Compound	Space group	Case	measured	Functional	Remark	Result
Pt2NiAg	P4/mmm	(110) surface, 5.8 Å film	-	EAM (force field)	-	surface energy 2.03 J/m2
ordered FrBr0.8I0.2	Immm	(100) facet, film thickness 7.9 Å	-	HSEsol	-	electron affinity 1.70 eV
Ca3Ag2F8	P2/m	-	-	r2SCAN	-	calculated band gap 2.65 eV
K2NiF4-type Ca2SiO4	I4/mmm	(001) surface, 5.8 Å film	-	LDA	-	ionization potential 4.30 eV
Sr3Ca4	I4/mmm	-	-	SCAN+rVV10	doubtful: it includes the strain energy of another functional's geometry	formation energy 0.03 eV/atom
Rb3Li2I5	Immm	Se substituting for I (4-fold site), 1 in 25	-	vdW-DF-C09	-	net spin moment of the cell 1 μB; largest spin moment on one atom 0.550 μB
InGa2PAs2	P3m1	neutral As vacancy (next to 4 In), cell size N_atoms = 36	-	LDA	-	calculated gap between filled and empty levels 0.000 eV
HfTiS4	P21	-	-	PET-OMat-S (machine-learned potential)	-	formation energy -1.30 eV/atom
Ba3Ta2TiO9	P-3m1	neutral Ta vacancy, cell size N_atoms = 45	-	HSE06	-	density of states within about 0.4 eV of the Fermi level 0.133 states/eV per atom
TiTaAlN	P-6m2	-	-	r2SCAN	-	lattice constant a 2.987 Å; lattice constant c 13.91 Å; density 8.342 g/cm³; mean distance to the nearest neighbour 2.287 Å; shortest distance between two atoms 2.073 Å
ordered Mg2In2.5Ga0.5	-	(001)-cut slab, ~14 Å thick, indexed on the ordered crystal's axes, outermost In replaced by Al	-	HSE06	-	work function 3.85 eV
FeCo5Zn2	I4/mmm	(100) facet, film thickness 7.9 Å	-	r2SCAN	-	magnetic moment 1.38 μB/atom
triclinic IrTe2	P-1	Te-site As (site 3 of 5), 1/30 substitution	-	HSE06	doubtful: it includes the strain energy of another functional's geometry	substitution energy 0.41 eV
β-LiVPO5	-	-	-	r2SCAN	-	lattice constant a 7.331 Å; lattice constant b 6.299 Å; lattice constant c 7.207 Å
Y2ScRh3	-	(010)-cut slab, thickness ≈ 14 Å, indexed as {110} in the underlying cubic cell	-	HISS+SOC	-	work function 3.39 eV
Zr2MnPt9	P4/mmm	neutral Pt vacancy (site 3 of 4), 24-atom cell	-	HISS	-	net spin moment of the cell 10.68 μB; largest spin moment on one atom 4.531 μB
Mg4Pt2GaGe	-	(11-20)-cut slab, ~11 Å thick, indexed on the ordered crystal's axes, outermost Mg replaced by Cd	-	PBEsol	-	work function 4.51 eV
NbMo3Se6Te2	P3m1	neutral Mo vacancy (site 2 of 3), relative to the pure elements, supercell of 36 atoms	-	rVV10	-	formation energy 3.31 eV
ordered KNaSe0.5Te0.5	P4mm	-	-	HSE06	-	calculated widest gap near the Fermi level 2.714 eV; calculated gap between filled and empty levels 2.714 eV
Mg2In5Bi	Pbam	neutral In vacancy (site 1 of 3), cell size N_atoms = 32	-	PBEsol	-	density of states within about 0.4 eV of the Fermi level 0.453 states/eV per atom
TaRh	Pmma	(001) surface, 14.3 Å film	-	PBEsol	-	density of states within about 0.4 eV of the Fermi level 0.925 states/eV per atom
Zn6S2Te3Se	P1	-	-	PBEsol	-	formation energy -0.56 eV/atom
LaRuPd2Al4	R-3m	neutral N interstitial, 32-atom cell	-	r2SCAN	-	density of states within about 0.4 eV of the Fermi level 0.351 states/eV per atom
LaYRuPd	F-43m	(110) facet, film thickness 4.9 Å	-	PBEsol	-	density of states within about 0.2 eV of the Fermi level 0.678 states/eV per atom
NaAgIn2Te4	I-42m	(100) facet, film thickness 16.0 Å	-	PBEsol+D3(BJ)	doubtful: it includes the strain energy of another functional's geometry	surface energy 0.78 J/m2
Y2Au2Zn3	C2/m	-	-	HSE06	-	formation energy -0.62 eV/atom
211 MAX phase Ti2AlC	-	Ti-site Pt, 25% Pt-doped	-	rev-vdW-DF2	-	density of states within about 0.4 eV of the Fermi level 0.529 states/eV per atom
PdBiSe	P3m1	neutral N interstitial defect, cell size N_atoms = 27	-	r2SCAN	-	largest shift of a host atom 1.494 Å
GaAl2N3	I-4m2	(100) surface, 7.8 Å film	-	HSE06	-	ionization potential 6.19 eV
tetragonal LaVO4	I41/amd	-	LaVO4 (monoclinic monazite, P21/c): band gap = 3.5 eV (powder)	vdW-DF-C09	-	calculated widest gap near the Fermi level 3.137 eV; calculated gap between filled and empty levels 3.137 eV
TiMo6Al	C2/m	neutral Mo vacancy (next to 2 Al, 4 Mo and 2 Ti), relative to the pure elements, supercell of 24 atoms	-	r2SCAN	-	formation energy 2.88 eV
IrCo4Al5	Cmmm	(010) facet, film thickness 10.1 Å	-	HSE06	-	density of states within about 0.2 eV of the Fermi level 0.283 states/eV per atom